When tetragonal In₂GaBAs₄ (I4̄) ((100) in-plane biaxial strain of -2%) is calculated with DFT-PBEsol, the lattice constant c is 10.83 Å, the theoretical density is 5.786 g/cm^3, the mean NN distance is 2.264 Å, the minimum distance from As to its nearest neighbors is 2.087 Å, the maximum first-shell As–neighbour separation r_max is 2.090 Å and the εzz (z normal to the (100) plane) is 1.889 %.
We ran DFT-PBE on rhombohedral ordered In₀.₅Ga₀.₅AlO₃ (R3) ((101̄0) in-plane biaxial strain of -3%) and found that its lattice constant c is 13.17 Å, its theoretical density is 5.689 g/cm^3, its mean NN distance is 1.909 Å, its minimum distance from O to its nearest neighbors is 1.855 Å, its maximum first-shell O–neighbour separation r_max is 2.349 Å and its εzz (z normal to the (101̄0) plane) is 2.461 %.
We ran DFT (LDA) on chalcopyrite AgAlTe₂ (under uniaxial strain of +3% in the [100] direction) and found that its lattice constant c is 11.88 Å, its theoretical density is 5.558 g/cm^3, its mean NN distance is 2.641 Å, its minimum distance from Ag to its nearest neighbors is 2.720 Å, its maximum first-shell Ag–neighbour separation r_max is 2.721 Å and its avg. transverse strain εT is -1.178 %. Measurements on unstrained AgAlTe2 (I-42d) find c = 11.85 Å.
When ScInO3 (P63/mmc) (+1.5% biaxial strain in the (10-10) plane) is calculated with DFT-PBEsol, the lattice constant c is 12.72 Å, the theoretical density is 5.319 g/cm^3, the mean NN distance is 2.087 Å, the minimum distance from In to its nearest neighbors is 2.214 Å, the maximum first-shell In–neighbour separation r_max is 2.255 Å and the εzz (z normal to the (101̄0) plane) is -1.483 %.
When gray antimony (Sb) ((101̄0) in-plane biaxial strain of -1.5%) is calculated with DFT-PBEsol, the lattice constant c is 10.88 Å, the theoretical density is 6.887 g/cm^3, the mean NN distance is 2.915 Å, the minimum distance from Sb to its nearest neighbors is 2.915 Å, the maximum first-shell Sb–neighbour separation r_max is 3.267 Å and the εzz (z normal to the (101̄0) plane) is 1.346 %. Experimentally, unstrained Sb (arsenic structure, R-3m) has a = 4.31, c = 11.279 Å (299 K, X-ray diffraction). Experimentally, unstrained Sb (rhombohedral, R-3m) has a density of 6.7 g/cm³ (293 K).
We ran DFT-PBEsol on hexagonal Ni₆BSi₂ (P6̄2m) ((101̄0) in-plane biaxial strain of +1.6%) and found that its lattice constant c is 2.858 Å, its theoretical density is 7.615 g/cm^3, its mean NN distance is 2.209 Å, its minimum distance from Si to its nearest neighbors is 2.312 Å, its maximum first-shell Si–neighbour separation r_max is 2.386 Å and its εzz (z normal to the (101̄0) plane) is -1.663 %. Measurements on unstrained Ni6BSi2 (P-62m) find a = 6.105, c = 2.895 Å (diffraction).
When cristobalite-type BPO₄ (I4̄) (under uniaxial strain of +1% in the [100] direction) is calculated with DFT (r2SCAN), the lattice constant c is 6.636 Å, the theoretical density is 2.754 g/cm^3, the mean NN distance is 1.474 Å and the avg. transverse strain εT is -0.006 %. As measured, BPO4 (tetragonal, I-4) has a density of 2.807 g/cm³ (X-ray density, hydrothermally grown). As measured, unstrained BPO4 (tetragonal, ordered low-cristobalite superstructure, I-4) has a = 4.34, c = 6.65 Å (293 K, powder X-ray diffraction with LaB6 standard).
When rhombohedral ordered Hf₀.₅Zr₀.₅NiSn (R3m) ((112̄0) in-plane biaxial strain of +4.5%) is calculated with DFT-PBE, the lattice constant c is 22.20 Å, the theoretical density is 8.492 g/cm^3, the mean NN distance is 2.655 Å, the minimum distance from Sn to its nearest neighbors is 2.664 Å, the maximum first-shell Sn–neighbour separation r_max is 2.783 Å and the εzz (z normal to the (112̄0) plane) is -3.027 %.